{"compound": "orthorhombic Fe4O5", "space_group": "Cmcm", "method": "r2SCAN meta-GGA", "remark": "not the ground state", "volume [Å³/atom]": 9.9, "measured": "volume = 9.94 Å³/atom (diffraction)"}
{"compound": "trigonal Sc3As2Se", "space_group": "P-3m1", "method": "r2SCAN meta-GGA", "volume [Å³/atom]": 20.6}
{"compound": "tetragonal ZnTa4In5", "space_group": "P4/mmm", "method": "HSE06 hybrid DFT", "volume [Å³/atom]": 19.6}
{"compound": "trigonal In5Ga2AlN8", "space_group": "P3m1", "method": "DFT (PBEsol)", "volume [Å³/atom]": 13.8}
{"compound": "rhombohedral ZrTiSe2H2Br2", "space_group": "R3m", "system": "-2.25% biaxial strain in the (0001) plane", "method": "rev-vdW-DF2", "volume [Å³/atom]": 17.3}
{"compound": "monoclinic Hf4FeCuP2", "space_group": "Pm", "system": "+3% uniaxial strain along [001]", "method": "DFT (PBEsol)", "volume [Å³/atom]": 16.1}
{"compound": "tetragonal TiAu4", "space_group": "I4/m", "system": "-1.5% uniaxial strain along [110]", "method": "r2SCAN meta-GGA", "volume [Å³/atom]": 16.9}
{"compound": "tetragonal Cu2HgSnTe4", "space_group": "I-42m", "system": "+2.4% uniaxial strain along [001]", "method": "DFT (PBEsol)", "volume [Å³/atom]": 29.7}
{"compound": "Ga2TeSe", "space_group": "P3m1", "method": "HSE06+D3", "volume [Å³/atom]": 27.8}
{"compound": "tetragonal U2Ta", "space_group": "I4/mmm", "method": "DFT (PBEsol)", "volume [Å³/atom]": 19.2}
{"compound": "Ba3SrO4", "space_group": "Cmmm", "method": "DFT-LDA", "volume [Å³/atom]": 19.1}
{"compound": "Cu2HgAl2S5", "space_group": "P1", "system": "Cm order with 68% unlike pairs", "method": "MACE-MPA-0 (machine-learned potential)", "volume [Å³/atom]": 20.3}